Computed values

Cl<sub>2</sub>FNbO [P-42<sub>1</sub>m] by r2SCAN+rVV10 => magnetization M 0.00 μB per atom
GdNi [Cmcm] by r2SCAN => magnetization M 3.72 μB per atom; vs observed: saturation moment per atom 3.6 μB (orthorhombic CrB type, earlier magnetization measurement)